A (001) slab of monoclinic TaNO (space group No. 12) (film thickness 19.2 Å) was studied in DFT (PBEsol), where its computed smallest direct gap equals 1.822 eV. Experimentally, bulk TaNO (C2/m) has a smallest direct gap of 2.59 eV (powder, optical).
A (11$\bar{2}$0) slab of hcp Re (space group No. 194) (film thickness 9.6 Å) was studied in DFT (PBE) (remark: doubtful: it includes the strain energy of another functional's geometry), where its surface energy equals 3.23 J/m².
Ga4LuIn3O12 (space group R3) was studied in DFT (PBEsol), where its mean electron mass equals 0.23 electron masses.
Ga2AlP2As (space group Cm) was studied in DFT (PBEsol), where its lattice constant a equals 12.94 Å, its lattice constant b equals 3.906 Å, its lattice constant c equals 5.513 Å, its density equals 3.995 g/cm³, its mean distance to the nearest neighbour equals 2.371 Å and its β of the conventional cell equals 115.2 °.
A (0001) slab of hcp Cd (film thickness 7.9 Å) was studied in DFT (PBEsol), where its surface energy equals 0.51 J/m². In the lab, Cd (phase not stated) shows a mean surface energy of 0.675 J/m² (563 to 573 K).
Within MACE-MPA-0 (machine-learned potential), orthorhombic ZrTa$_{2}$Si$_{6}$ (space group No. 21) is found to have a lowest optical phonon at the zone centre (negative if imaginary) of 115.8 cm⁻¹.
Within DFT (PBE), a (010) slab of orthorhombic ordered Hf$_{0.5}$Zr$_{0.5}$Si (space group No. 26) (film thickness 10.6 Å) is found to have a surface energy of 2.27 J/m².
The (110) surface of Au (space group Im-3m) (9.2 Å film) was studied in PBE+rVV10L, where its work function equals 5.23 eV. Measurements on Au (fcc, Fm-3m) find a work function of 5.37 eV ((110) face).